First-principles data

Crystal, Symmetry, measured, Method, Remark, ΔE_f [eV atom⁻¹]
orthorhombic C1 Hf2 N3 Nb3 Si1, Imm2, -, PBEsol, -, -0.96
tetragonal Ga1 N8 Sc5 Y2, P4/mmm, -, PBEsol, -, -1.68
monoclinic H1 Li1 Nb1 O10 P3, C2, -, PBEsol, -, -2.03
Y3Sc2AlN6, Cm, -, PET-MAD-S 1.6 (machine-learned potential), -, -1.85
WSeTe, P-6m2, -, PET-OMat-S (machine-learned potential), doubtful: it includes the strain energy of another functional's geometry, -0.27
monoclinic ordered SnS0.25Se1.75, C2, -, r²SCAN, -, -0.39
Cu2FeGeSe4, I-42m, -, r²SCAN, -, -0.33
monoclinic Ba2 La1 Nb1 S6, C2/m, -, PBE, -, -1.67
HgCePd, P-62m, -, PET-OMat-S (machine-learned potential), -, -0.60
CoCu2, P-3m1, -, r²SCAN, doubtful: it includes the strain energy of another functional's geometry, 0.09
RbLiTa2O6, R32, -, PBE, -, -2.55
orthorhombic Co1 Cu2 Ni1, Pmm2, -, PBE, -, 0.06
α-germanium selenide, Pnma, "formation enthalpy -50.3 kJ/mol (298.15 K, fluorine combustion calorimetry)", LDA, -, -0.22
rhombohedral Fe6 Pd1 Sn4, R-3m, -, PBEsol, -, 0.02
monoclinic Ir2 Pd1 Pt1 Si4, Pm, -, PBEsol, -, -0.76
tetragonal Hf1 O6 Pb1 Sr2, I4/m, -, AM05, -, -2.60
InAlNSb, R3m, -, PBEsol, -, -0.01
trigonal Al2 As3 Ga1, P3m1, -, SevenNet-0 (machine-learned potential), -, -0.45
monoclinic As1 B1 In1 Sb1, Pm, -, r²SCAN, -, 0.22
orthorhombic Cu1 F4 Li1 Ni1, Imma, -, PBE+U, -, -2.18
orthorhombic ordered Hf0.75Ti0.25O2, Amm2, -, r²SCAN, doubtful: it includes the strain energy of another functional's geometry, -3.69
V3ZnO6, Cmmm, -, PBE+U, -, -2.14
L12 YPd3, Pm-3m, formation enthalpy -316 kJ/mol (direct synthesis calorimetry), AM05, -, -0.84
orthorhombic Co2 Cs2 O7 P2, Imm2, -, PBE+U, -, -2.13